Computed values

TeSe5 in C2, #5 by PBE+D3(BJ) (remark: doubtful: it relaxed to a cell whose proportions differ from the given one's by over 8%) -> calculated smallest direct gap 0.362 eV
InGaO3 in R32, #155 by HSE06@PBE -> calculated smallest direct gap 3.040 eV [observed: InGaO3 (β-Ga2O3 type, C2/m): band gap 3.3 eV (approximate)]
ZnSiN2 (zinc silicon nitride) in R3m, #160 by GW (G0W0@PBE) -> calculated smallest direct gap 1.971 eV
CdZn3Te4 in P3m1, +2.4% biaxial strain in the (0001) plane, other dimensions held by PBE0@PBE -> calculated smallest direct gap 2.373 eV
SnBiSbTe4, atomically thin sheet, ε_biax = -1.5% in plane by PW91 -> calculated smallest direct gap 0.889 eV
LiBS2 (lithium metathioborate) in R3m, #160, under 8 GPa by GW (G0W0@PBE) -> calculated smallest direct gap 2.680 eV
ScTaO4 (scandium tantalate) in Cmmm, #65 by HSE06 -> calculated smallest direct gap 3.767 eV
SnO2 (tin dioxide) in P6222, #180 by RPBE -> calculated smallest direct gap 2.056 eV [observed: SnO2 (P42/mnm): band gap 3.5 eV (approximate)]
YTaO4 (yttrium tantalate) in P-4m2, #115, under 4.5 GPa by HSE06@PBE -> calculated smallest direct gap 4.804 eV [observed: YTaO4 (C2/c) at ambient pressure: band gap 5.0 eV (transmittance)]
GeSiS4 in I-4, #82, biaxially strained by -1% in the (001) plane by HSE06@PBE -> calculated smallest direct gap 3.704 eV
tetrarooseveltite (bismuth arsenate) by PBE -> calculated smallest direct gap 2.898 eV
Ga4PAs3 in Amm2, -1.5% biaxial strain in the (001) plane by r²SCAN+rVV10 -> calculated smallest direct gap 1.343 eV [observed: Ga4PAs3 (alloy, F-43m): band gap 1.72 eV (film, photoluminescence)]